Simulation summary

According to GW (G0W0 from PBE), ordered AlSe0.5S0.5 in P-6m2 (+1.5% biaxial strain in the (0001) plane) has a calculated direct gap Eg,dir of 3.205 eV.
At the PBE+D3(BJ) level, Mg2AsCl in P3m1 (+2.4% biaxial strain in the (0001) plane) shows a ΔE vs. the undeformed cell of 8.896 meV per atom and an average in-plane stress (tensile positive) of 2.501 GPa.
In experiments on Ta2O5 (phase not stated) at ambient pressure, the density is 8.24 g/cm³. According to DFT (PBE), the tantalum oxide Ta2O5 in I4/mmm (at 2.5 GPa) has a unit-cell edge length a of 5.260 Å, a unit-cell edge length c of 9.478 Å, a ρ of 5.596 g cm⁻³, a nearest-neighbor distance averaged over all atoms of 1.904 Å, a min. O–1NN distance of 1.879 Å and a largest O–ligand distance in the first coordination shell of 1.923 Å.
According to DFT (PBE), ordered Si2.5Ge0.5C2 in Cm has a mean atomic volume of 12 A^3/atom.
Measurements on RbNiCl3 (P63/mmc) find an ordered moment of 1.6 μB (for Ni, extrapolated to 0 K). At the DFT (r2SCAN) level, the rubidium nickel chloride RbNiCl3 in P63/mmc shows a highest spin moment of any atom of 1.597 μ_B.
According to WC, the sodium lanthanum zirconium oxide NaLaZr2O6 in Cm (remark: doubtful: it includes the strain energy of another functional's geometry) has a ΔEf of -3.2 eV per atom.
According to AM05, ordered Hf0.6Zr0.4N in C2/m has a density of states within about 0.2 eV of the Fermi energy of 0.316 states/eV per atom.
According to DFT (PBEsol), CuRhAl in Pmmm has a unit-cell edge length a of 2.823 Å, a unit-cell parameter b of 4.010 Å, a unit-cell edge length c of 4.164 Å, a ρ of 6.813 g cm⁻³ and a nearest-neighbor distance averaged over all atoms of 2.473 Å.
At the DFT (PBEsol) level, W3CP2 in R32 (on the lattice of Ta3CP2) shows a nearest-neighbor distance averaged over all atoms of 2.406 Å and an average W-site bond length (6 nearest neighbors) of 2.442 Å.
According to DFT (PBEsol), ordered Sn0.5Si0.5O2 in P21 (+0.5% biaxial strain in the (010) plane) has an electron effective mass of 0.54 m_e.
Experimentally, MnB2 (P6/mmm) has an ordered moment of 2.6 μB (for Mn, by neutron diffraction). At the DFT (PBE) level, the manganese boride MnB2 in P6/mmm (remark: not the ground state) shows a density of states within about 0.2 eV of the Fermi energy of 0.319 states/eV per atom, an average electron speed at the Fermi level of 4.757 10⁵ m/s, a spin polarization around the Fermi energy of 1.15 % and a highest spin moment of any atom of 1.815 μ_B.
In experiments on MgTiO3 (R-3), the band gap is 3.7 eV (298 K). According to GW (G0W0 from PBEsol), cubic perovskite MgTiO3 has a calculated direct gap Eg,dir of 3.284 eV.